Calculated properties

[GGA-PBEsol] Al3CaGe2PdSr2 [#38]: B0 = 63 GPa
[r²SCAN] HgSnYb [#186], (11-20) slab, 7.2 Å film (remark: doubtful): work function φ = 4.15 eV
[MACE-MPA-0 (machine-learned potential)] Ba3Bi2Na3P [#189] (remark: without LO-TO splitting): top zone-centre optical mode = 178 cm^-1
[rVV10] InSbSn2Te5 [#36]: hole effective mass mh* harmonically averaged over directions = 0.325 m_0
[r2SCAN+rVV10] VCo3 [Pm-3m], Fe substituting for V, 1 in 8 (remark: doubtful: the cells may be in different spin or electronic states, so their differences needn't come from the stated change): energy of substitution = -0.87 eV
[HSE] cubic HfO7V2 [#205], point defect In_Hf, 1 in 4: energy of substitution = 9.28 eV
[DFT-LDA] Nb4Ru5Zn [#123], (110) slab, 8.9 Å film (remark: doubtful: it includes the strain energy of another functional's geometry): surface energy γ = 2.53 J m⁻²
[optB88-vdW] GaIn2Mg5 [#139], (100) slab, 11.1 Å film (remark: doubtful): density of states within about 0.2 eV of the Fermi energy = 0.435 states/eV per atom
[r²SCAN] MnSn2 [I4/mcm], Ca substituting for Mn, 12.5% Ca: density of states within about 0.4 eV of the Fermi energy = 0.548 states/eV per atom, near-EF spin polarization = -22.71 %, net μ_spin per cell = 19.19 μB, highest spin magnetic moment among all atomic sites = 3.533 μB
[HSE] MoNb3V8 [#156], point defect Zr_Nb (next to 4 Nb and 12 V), 1 in 9: density of states within about 0.4 eV of the Fermi energy = 0.606 states/eV per atom
[GGA-PBEsol] BeO [P63/m]: mean atomic volume = 8.1 Å3/atom; vs experimental value: BeO (P63mc): volume = 6.90 Å³/atom (diffraction)
[PET-OMat-S (machine-learned potential)] Bi2O6Ru [#12], point defect S_Bi (8-fold site), 1 in 8: energy of substitution = 0.88 eV